DFT results

* ordered Mg0.25Zn0.75O (Cm, no. 8), P = 2.5 GPa: DFT-PBEsol longest distance from Zn to its first shell of neighbours 1.982 Å, change in volume -1.710 %
* ordered Si0.5Ge0.5 (P-3m1, no. 164): GFN1-xTB (tight binding) shear modulus (Hill average) 38.49 GPa, Young's modulus (Hill average) 99.20 GPa, elastic constant C11 137.9 GPa, elastic constant C12 55.14 GPa, elastic constant C13 40.92 GPa, elastic constant C33 153.8 GPa
* TiIrCoAl (Pmmm, no. 47): DFT (LDA) theoretical band gap 0.00 eV
* Ba2YNbO6 (Fm-3m), -0.5% biaxial strain in the (111) plane: PET-MAD-S 1.6+D3(BJ) (machine-learned potential) (remark: without LO-TO splitting) top optical phonon 802 cm⁻¹ [expt.: unstrained Ba2YNbO6 (Fm-3m): highest zone-centre phonon = 806 cm⁻¹ (powder, Raman)]
* Ta3Nb3C4N2 (Pm): DFT-PBE volume 12.0 Å³ per atom
* MnFe2CoGe2 (P3m1, no. 156): DFT-PBEsol density 9.075 g/cm³, mean distance to the nearest neighbour 2.410 Å, lattice constant a 3.983 Å, lattice constant c 4.938 Å, mean distance from the Co site to its 11 nearest neighbours 2.531 Å
* vacancy-ordered double perovskite Rb2SnBr6 (Fm-3m, no. 225): DFT-PBE Poisson's ratio (Hill average) 0.286, longitudinal speed of sound in a polycrystal 2.017 km/s, transverse speed of sound in a polycrystal 1.104 km/s, elastic Debye temperature 110.0 K
* GeSi5 (Pmma, no. 51), P = 4.5 GPa: Tersoff (force field) volume 19.6 Å³ per atom
* ordered HfS1.5Se0.5, nanosheet: HSE06@PBE theoretical smallest direct gap 1.748 eV
* ordered Sn0.75Si1.25GeC (P3m1, no. 156), P = 2.5 GPa: DFT-r2SCAN density of states within about 0.4 eV of the Fermi level 0.131 states/eV per atom
* CaHfAg2Sn4 (P4/mmm), -0.5% uniaxial strain along [110]: DFT-r2SCAN density of states within about 0.2 eV of the Fermi level 0.379 states/eV per atom
* ordered W0.5Mo0.5SeTe (P3m1, no. 156), under +4.5% shear between [11-20] and [0001]: optB88-vdW hole mass (harmonic mean over directions) 1.100 m_e, energy relative to the unstrained cell 1.877 meV/atom, shear stress 0.517 GPa
* InGa6Sb7 (R3m, no. 160), +2% [11-20] uniaxial strain, lateral dimensions fixed: DFT-PBE mean distance to the nearest neighbour 2.712 Å, shortest distance from Ga to its first shell of neighbours 2.698 Å, longest distance from Ga to its first shell of neighbours 2.737 Å
* Zn4TeSSe2 (P3m1), -1% biaxial strain in the (0001) plane: DFT (LDA) theoretical smallest direct gap 0.275 eV
* ordered SrHf0.5Ti0.5O3 (Pmm2, no. 25), biaxially strained by -1.5% in the (010) plane: PET-OMat-S (machine-learned potential) volume 13.1 Å³ per atom
* Sn2C (P3m1, no. 156): SCAN density of states within about 0.4 eV of the Fermi level 0.243 states/eV per atom
* vacancy-ordered double perovskite Rb2TiCl6, cell parameters taken from K2TiCl6: DFT-PBEsol lowest optical phonon at the zone centre (negative if imaginary) 49.72 cm⁻¹, mean electronic relative permittivity 3.651, long-wavelength refractive index (mean over directions) 1.911, birefringence (extraordinary less ordinary index) 0.000
* LiBiZr2O6 (R3): DFT-PBEsol hole mass (harmonic mean over directions) 2.916 m_e
* B1 PbS: GW (G₀W₀@PBE) theoretical smallest direct gap 0.702 eV [expt.: smallest direct gap = 0.41 eV (rocksalt, 300 K)]
* Pb3HgTe4 (R-3m, no. 166): GFN1-xTB (tight binding) elastic constant C44 81.21 GPa, Poisson's ratio (Hill average) 0.300, longitudinal speed of sound in a polycrystal 3.886 km/s, transverse speed of sound in a polycrystal 2.075 km/s, elastic Debye temperature 223.5 K
* CrGeTe3 (R-3): r²SCANh theoretical band gap 0.79 eV [expt.: band gap = 0.6 eV (indirect, approximate)]
* TiSnNbSe6 (Cm): DFT-PBE theoretical band gap 0.00 eV
* ScGa3O6 (Cm): DFT-PBEsol (remark: doubtful) volume 10.6 Å³ per atom
* ordered HfS0.5Se1.5 (P-3m1, no. 164), P-3m1 atomic arrangement with 25% mixed pairs: r²SCAN+rVV10 theoretical smallest direct gap 1.527 eV [expt.: HfS0.5Se1.5 (alloy, P-3m1): band gap = 1.35 eV (300 K, optical absorption edge)]